DFT results

Task: estimate the DFT-r2SCAN result for Ga5Ge2 (space group Cmce).
Answer: mass density 5.75 g/cm³, formation energy ΔEcp relative to the most competing phases 52 meV/atom, cohesive energy 3.08 eV atom⁻¹ and N(EF) 0.19 per eV per atom

Task: estimate the r²SCAN+rVV10 result for orthorhombic vanadium pentoxide (space group No. 59).
Answer: shear modulus G 39.8 GPa and modulus of elasticity 102 GPa

Task: estimate the r²SCAN+DMFT at 600 K with a fixed double counting, paramagnetic result for Ga₆FeLa₂ (space group No. 225) (double counting: fixed, bands: r2scan, kelvin: 600).
Answer: Eg (DMFT, paramagnetic) 0.0 eV, largest PM-state long-lived site magnetic moment along one axis calculated with DMFT 1.45 μB and largest single-axis instantaneous local moment from dynamical mean-field theory 2.16 μB

Q: What does DFT-r2SCAN give for ThY₃SbO₅ (space group No. 44)?
A: The formation energy is -3.32 eV atom⁻¹.

Q: What does GW (G0W0 from r²SCAN) give for Rb4Ti2NH2OF15 (space group P1) (start: r²SCAN)?
A: The computed E_gap is 6.89 eV.

Task: estimate the DFT-r2SCAN result for Y5C3P (space group P2/m).
Answer: mass density 4.87 g/cm³, formation energy ΔEcp relative to the most competing phases 62 meV/atom, cohesive energy 5.90 eV atom⁻¹ and N(EF) 0.13 per eV per atom

Task: estimate the r²SCAN+U result for Ti3O5 (space group Cm).
Answer: magnetic moment per atom 0.00 Bohr magnetons per atom

Task: estimate the DFT-r2SCAN result for Li6Tc3N6HF2 (space group P63/mcm).
Answer: mass density 4.90 g/cm³, formation energy ΔEcp relative to the most competing phases 16 meV/atom and cohesive energy 4.54 eV atom⁻¹

Q: What does DFT-r2SCAN give for Pu2C3-type thorium sesquicarbide?
A: The mean atomic volume is 15.7 Å³ per atom.

As measured, GeS (Pnma) has a smallest direct gap of 1.59 eV (single crystal, 295 K, photoreflectance) and a band gap of 1.65 eV (orthorhombic, direct).
Q: What does DFT-HSE06 give for orthorhombic germanium monosulfide?
A: The computed lowest direct bandgap is 1.70 eV and the computed band gap with SOC is 1.68 eV.

Q: What does r²SCAN+DMFT at 600 K, paramagnetic give for LiMoSiO4 (space group Pnma) (double counting: following, bands: r2scan, kelvin: 600)?
A: The PM-phase electronic gap within DMFT is 2.5 eV, the largest PM-state long-lived site magnetic moment along one axis calculated with DMFT is 2.80 μB and the largest single-axis instantaneous local moment from dynamical mean-field theory is 2.98 μB.

Q: What does DFT-r2SCAN give for NiV₇ (space group No. 200)?
A: The shear modulus G is 78 GPa and the modulus of elasticity is 208 GPa.